DFT results

Cs2KAu3P2 (R-3m) was studied in HSEsol, where its average volume per atom equals 30.6 A^3/atom.
Within r2SCAN+U, BaLaFe2O6 (P4/mmm, tetragonal) is found to have an average volume per atom of 12.2 A^3/atom.
Eu2Ir9B6 (P6/mmm, hexagonal) was studied in r2SCAN, where its average volume per atom equals 14.0 A^3/atom.
Sc3C2Cl (C2/m, monoclinic) was studied in r2SCAN+rVV10, where its average volume per atom equals 14.5 A^3/atom.
Within rev-vdW-DF2, PbICl (lead chloride iodide) (Pnma, orthorhombic) is found to have an average volume per atom of 30.2 A^3/atom.
Tl2Hg3O4 (C2/c, monoclinic) was studied in r2SCAN+rVV10, where its average volume per atom equals 18.9 A^3/atom.
Co2O(AsO4) (C2/c, monoclinic) was studied in r2SCAN+U, where its average volume per atom equals 11.4 A^3/atom.
Within HSE06, TiTeI2 (C2/m, monoclinic) is found to have an average volume per atom of 38.5 A^3/atom.
NaY2TeBr5 (Pm) was studied in rev-vdW-DF2, where its average volume per atom equals 28.1 A^3/atom.
Within r2SCAN, Y3NiAl2Si3 (Amm2, orthorhombic) is found to have an average volume per atom of 18.9 A^3/atom.
Within r2SCAN, ZrVCo4Ga2 (P4/mmm, tetragonal) is found to have an average volume per atom of 12.8 A^3/atom.
Within r2SCAN+U, Ba3BiFe2O9 (Pnnm, orthorhombic) is found to have an average volume per atom of 14.1 A^3/atom.
In the lab, NaLa2IrO6 (P21/c) shows a volume of 13.35 Å³/atom (diffraction). double perovskite NaLa2IrO6 was studied in r2SCAN+rVV10, where its average volume per atom equals 13.2 A^3/atom.
When CaSO4 (Cmcm) is measured, the volume is 12.71 Å³/atom (diffraction). Within r2SCAN, CaSO4 (calcium sulfate) (P2_13, cubic) is found to have an average volume per atom of 16.1 A^3/atom.
Within PBE, BaSbCl (Pnma, orthorhombic) is found to have an average volume per atom of 36.8 A^3/atom.
CoMnF6 (P4/mmm, tetragonal) was studied in r2SCAN+U, where its average volume per atom equals 13.9 A^3/atom.
Within r2SCAN, CuBS2 (P-4m2, tetragonal) is found to have an average volume per atom of 14.1 A^3/atom.
Within r2SCAN+U, LiVO2 (P3m1, trigonal) is found to have an average volume per atom of 9.7 A^3/atom.
NaCa3VN4 (P-1, triclinic) was studied in PBE, where its average volume per atom equals 15.3 A^3/atom.
Fe8N7 (R-3m) was studied in r2SCAN, where its average volume per atom equals 10.8 A^3/atom.
Cs2KAlAs2 (Immm, orthorhombic) was studied in r2SCAN+rVV10, where its average volume per atom equals 39.5 A^3/atom.
Within r2SCAN+rVV10, Bi4Se3S3 (P21/m) is found to have an average volume per atom of 26.6 A^3/atom.
NH2S2Cl3 (P1, triclinic) was studied in r2SCAN+D4, where its average volume per atom equals 21.2 A^3/atom.
YbIBr (P3m1, trigonal) was studied in r2SCAN+rVV10, where its average volume per atom equals 35.1 A^3/atom.